Simulation summary

cubic perovskite SrSnO3 / DFT (PBE) / atomic volume 13.8 Å³/atom; vs observed: SrSnO3 (Pnma): volume = 13.07 Å³/atom (diffraction)
HfZrN2O (Cm), +4.5% biaxial strain in the (010) plane / r2SCAN meta-GGA (remark: doubtful: the k-points may have missed a band edge, or a crossing of bands) / conduction-band effective mass 3.54 mₑ
PbMgS2 (P-6m2), cell parameters taken from PbCdS2 / r2SCAN+rVV10 / calculated VBM–CBM gap 0.00 eV
LuScO2Br2 (P4mm) / PBE+D3(BJ) / G_Hill 21.20 GPa / Young's modulus (Voigt–Reuss–Hill average) 54.48 GPa / C11 161.9 GPa / C12 41.91 GPa / C13 14.88 GPa
Mo4As3P (C2), +1% biaxial strain in the (100) plane / DFT-LDA / atomic volume 15.5 Å³/atom
TaNb3As2P2 (Pmm2), +2.4% uniaxial strain along [001] / optB88-vdW / calculated VBM–CBM gap 0.00 eV
Cu5Co3 (P-6m2) / SevenNet-l3i5 (machine-learned potential) / formation enthalpy 0.33 eV per atom
TiSi3O8 (C2), cell parameters taken from GeSi3O8 / WC / calculated minimum direct energy gap 4.445 eV
fluorite-type LaH2 (Fm-3m) / DFT (PBEsol) / atomic volume 14.6 Å³/atom; vs observed: volume = 15.17 Å³/atom (diffraction)
Be3ZnO3Se (Pm) / DFT (PBE) / calculated VBM–CBM gap 0.43 eV
Ca6O4SeS (P-3m1) / SevenNet-0 (machine-learned potential) / C44 51.11 GPa
SnC (P3m1) / MACE-MPA-0 (machine-learned potential) / atomic volume 16.2 Å³/atom
bcc Nb, (001) biaxial strain, ε∥ = +1.5%, ε⊥ = 0 / DFT (PBEsol) / density of states within about 0.2 eV of the Fermi energy 1.524 states/eV per atom / avg. Fermi velocity vF 5.547 10⁵ m/s / E(ε) − E(0) 9.813 meV atom⁻¹ / mean in-plane stress (negative in compression) 5.604 GPa
RhPtO4 (Cmmm) / DFT (PBEsol) / a-axis lattice constant 6.338 Å / b-axis lattice constant 6.379 Å / unit-cell edge length c 3.128 Å / crystal density 9.507 g/cm³ / average distance from each atom to its closest neighbor 1.960 Å / shortest bond length from Rh to its first coordination sphere 1.956 Å
CdZnTe2 (P3m1), uniaxial strain ∥ [1-100]: +0.8% / SevenNet-l3i5 (machine-learned potential) / atomic volume 33.1 Å³/atom
Ga2TeSe, freestanding sheet / PBE0@PBE / calculated VBM–CBM gap 2.64 eV
CaMgCl4 (C2/m) / PET-OMAD-S+D3(BJ) (machine-learned potential) / lowest optical phonon frequency at Γ (imaginary shown as negative) 74.80 1/cm
GaAlN2 (P3m1), -2% isotropic strain within the (0001) plane / HSE06@PBE / calculated minimum direct energy gap 3.944 eV
Pd3Au2InSn2 (Pmm2) / rVV10 / density of states within about 0.2 eV of the Fermi energy 0.330 states/eV per atom
MgZn2O3 (P3m1) / DFT (PBEsol) / calculated VBM–CBM gap 1.22 eV; vs observed: MgZn2O3 (alloy, P63mc): band gap = 3.99 eV (film, optical transmission)
Ba2STe (R-3m), -0.75% biaxial strain in the (0001) plane / HSE06@PBE / calculated minimum direct energy gap 2.635 eV
Na2GeSnO4 (P-6m2) / MACE-MPA-0 (machine-learned potential) / C11 51.57 GPa / C12 161.2 GPa / C13 32.23 GPa / C33 151.8 GPa / C44 45.43 GPa
ZrSi2-type HfSi2 / rev-vdW-DF2 / atomic volume 16.3 Å³/atom; vs observed: volume = 16.23 Å³/atom (diffraction)
LaLuO3 (C2/m), +1.5% uniaxial strain along [010], other dimensions held / MACE-MPA-0 (machine-learned potential) / E(ε) − E(0) 1.927 meV atom⁻¹ / axial stress under uniaxial loading (tensile positive) 2.759 GPa